DFT results

Crystal & Space group & System & experiment & Method & Result \\
\hline
BeO & No. 216 & - & BeO (wurtzite, P63mc): band gap 10.6 eV & evGW0 from r2SCAN & minimum direct band gap (evGW0) 11.47 eV \\
Cu$_{7}$Ti & No. 225 & - & - & r2SCAN meta-GGA & maximum magnetic moment on an individual atom 0.76 μB; saturation magnetization 0.14 T; magnitude of the spin polarization at the Fermi level 63 %; energy of the lowest non-ferromagnetic order relative to the ferromagnetic state 5 meV per magnetic atom \\
ordered Na$_{2}$Sn$_{0.5}$Ge$_{0.5}$BrCl$_{3}$ & No. 1 & - & - & r2SCAN+rVV10 & modulus of rigidity 7 GPa; Young's modulus 19 GPa \\
W$_{3}$B$_{4}$ & No. 65 & - & - & DFT (PBEsol) & compression modulus 318 GPa \\
Al$_{2}$Mg$_{4}$Te$_{7}$ & No. 5 & - & - & r2SCAN, static, by perturbation theory & static Kurtz–Perry coefficient d$_{KP}$ 14.99 pm/V; maximum static nonlinear optical coefficient d over all directions for parallel polarisations 21.41 pm/V \\
InCdAu & No. 166 & - & - & r2SCAN meta-GGA & magnetic moment 0.00 Bohr magnetons per atom \\
AlCo$_{6}$Ge & No. 123 & (112) face & - & r2SCAN meta-GGA & electron work function 4.89 eV \\
TaFe$_{2}$Si & No. 225 & - & - & r2SCAN meta-GGA & magnetic moment 0.00 Bohr magnetons per atom \\
Ti3Ta2V4WO20 & Cm & - & - & r2SCAN+U & ΔH$_{f}$ -2.88 eV per atom \\
SrHf(BO3)2 & R-3, No. 148 & temperature: 300 & - & Boltzmann equation in PET-MAD, on a structure that the potential relaxed and DFT didn't & mean phonon thermal conductivity κ$_{ph}$ at 300 K from the Peierls-Boltzmann equation with a learned interatomic potential 3.91 W m⁻¹ K⁻¹; MLIP-BTE lattice thermal conductivity κ$_{L}$ in the best-conducting direction at 300 K 4.09 W m⁻¹ K⁻¹; smallest principal value of the MLIP-based BTE lattice thermal conductivity tensor at 300 K 3.55 W m⁻¹ K⁻¹; max/min LTC anisotropy at 300 K (MLIP-BTE) 1.15; Tr(κ$_{L}$)/3 of the isotope-pure crystal at 300 K from the phonon Boltzmann equation with an ML interatomic potential 3.95 W m⁻¹ K⁻¹; average fractional linewidth Γ/ω at T = 300 K from the phonon BTE with an ML potential 2.44 % \\
TiBeB & Imma & - & - & r2SCAN, harmonic & r2SCAN-calculated lowest optical vibrational frequency at Γ (minus sign for imaginary modes) 277 cm^-1; highest optical phonon frequency at the Gamma point calculated with r2SCAN without LO/TO splitting 898 cm^-1; min. cell-doubling phonon freq. (r2SCAN, imaginary as negative) 93 cm^-1; r2SCAN most negative phonon frequency (0 if no imaginary modes) 0 cm^-1; ω$_{max}$ (r2SCAN) 899 cm^-1; r²SCAN mean phonon frequency 474 cm^-1 \\
LiMg4InSi & P4/mmm & - & - & r2SCAN, from the optical spectrum & plasma frequency ω$_{p}$ of the free electrons 2.56 eV \\